[DFT (PBE)] TlBiSe2 (Amm2): calculated smallest direct band-gap energy E_g,dir = 0.21 eV
[r²SCAN+rVV10] B-vanadium(V) oxide: calculated smallest direct band-gap energy E_g,dir = 1.78 eV; vs experiment: V2O5 (Pmmn): smallest direct gap = 2.3 eV (powder, diffuse reflectance)
[HSE06 hybrid DFT] BiO(HCO2) (Cmme): calculated smallest direct band-gap energy E_g,dir = 3.70 eV
[HSE06 hybrid DFT] SeBr2Cl2 (P2/c): calculated smallest direct band-gap energy E_g,dir = 2.98 eV
[HSE06 hybrid DFT] K2MoO2S2 (potassium dithiomolybdate) (C2/c): calculated smallest direct band-gap energy E_g,dir = 3.07 eV
[HSE06 hybrid DFT] KZnBN2 (P4/mmm): calculated smallest direct band-gap energy E_g,dir = 3.06 eV, density ρ = 2.17 g cm⁻³
[HSE06 hybrid DFT] Cs2SCl5 (P4/mmm): calculated smallest direct band-gap energy E_g,dir = 1.69 eV
[HSE06 hybrid DFT] BeCrO4 (I-4): calculated smallest direct band-gap energy E_g,dir = 4.00 eV
[HSE06 hybrid DFT] Tl2YSbS4 (P2/c): calculated smallest direct band-gap energy E_g,dir = 1.42 eV
[HSE06 hybrid DFT] trigonal rubidium hexafluorogermanate: calculated smallest direct band-gap energy E_g,dir = 8.70 eV
[HSE06 hybrid DFT] K2RhInH6 (R-3m): calculated smallest direct band-gap energy E_g,dir = 0.56 eV, density ρ = 3.16 g cm⁻³, energy above the convex hull of competing phases = 118 meV/atom
[HSE06 hybrid DFT] Li3BaCd2P3 (R3m): calculated smallest direct band-gap energy E_g,dir = 1.49 eV
[r2SCAN meta-GGA] LiBaCl3 (Ama2): calculated smallest direct band-gap energy E_g,dir = 5.63 eV
[HSE06 hybrid DFT] HgHf(BO3)2 (R-3): calculated smallest direct band-gap energy E_g,dir = 4.77 eV
[HSE06 hybrid DFT] ZnAu2O4 (C2/c): calculated smallest direct band-gap energy E_g,dir = 2.84 eV
[HSE06 hybrid DFT] BaHgSbH (P3m1): calculated smallest direct band-gap energy E_g,dir = 0.53 eV, density ρ = 7.39 g cm⁻³, energy above the convex hull of competing phases = -10 meV/atom
[HSE06 hybrid DFT] Na4ZnPCl3 (P-3m1): calculated smallest direct band-gap energy E_g,dir = 2.40 eV
[r²SCAN+rVV10] Ba2NF (I41/amd): calculated smallest direct band-gap energy E_g,dir = 0.50 eV
[HSE06 hybrid DFT] CaZn3O4 (I-42m): calculated smallest direct band-gap energy E_g,dir = 3.15 eV, density ρ = 4.76 g cm⁻³
[HSE06 hybrid DFT] Cs4Br9Cl3 (Pmn21): calculated smallest direct band-gap energy E_g,dir = 3.47 eV
[HSE06 hybrid DFT] LiAgBr2 (P4/mmm): calculated smallest direct band-gap energy E_g,dir = 4.17 eV
[HSE06 hybrid DFT] CuNbSe2 (P63mc): calculated smallest direct band-gap energy E_g,dir = 1.46 eV
[HSE06 hybrid DFT] RhTeCl (C2/m): calculated smallest direct band-gap energy E_g,dir = 1.68 eV; vs experiment: band gap = 0.7 eV (295 K, transmission EELS excitation onset)
[HSE06 hybrid DFT] Pb2GeS4 (C2/c): calculated smallest direct band-gap energy E_g,dir = 1.36 eV; vs experiment: Pb2GeS4 (α, monoclinic, P21/c): band gap = 2.29 eV